Within PET-MAD-S 1.6 (machine-learned potential), Hg4STe3 (P-4m2) is found to have a VRH shear modulus G of 11.40 GPa, a Young's modulus (Voigt–Reuss–Hill average) of 31.35 GPa, a single-crystal elastic constant C11 of 64.23 GPa, a single-crystal elastic constant C12 of 23.64 GPa, a single-crystal elastic constant C13 of 37.30 GPa and a single-crystal elastic constant C33 of 49.70 GPa.
Within revTPSS, WMoN2 (Pmm2) (+1% uniaxial strain along [100]) is found to have an average Fermi velocity of 5.296 10⁵ m/s.
Within PET-OMat-S+D3(BJ) (machine-learned potential), Bi2Al4O9 (Pbam) (-0.75% biaxial strain in the (001) plane) is found to have a volume per atom of 11.8 Å³ per atom. As measured, unstrained Bi2Al4O9 (Pbam) has a volume of 11.90 Å³/atom (diffraction).
Cs4Ni2O5 (C2/c) was studied in PBE+U, where its maximum site-projected spin moment equals 1.970 Bohr magnetons.
Within PBE0@PBE, rock-salt barium oxide (Fm-3m) (at 2 GPa) is found to have a theoretical E_gap of 4.22 eV. In the lab, BaO (NaCl structure, Fm-3m) at ambient pressure shows a band gap of 3.98 eV (2 K, direct, at X).
Li2TlSe2 (I4/mmm) was studied in DFT (PBEsol), where its theoretical E_gap equals 0.00 eV.
Within DFT (PBE), lithium oxide (Pn-3m) is found to have a volume per atom of 12.3 Å³ per atom. When Li2O (Fm-3m) is measured, the volume is 8.22 Å³/atom (diffraction).
Cd7HgSe8 (P3m1) was studied in DFT (r2SCAN), where its volume per atom equals 29.0 Å³ per atom.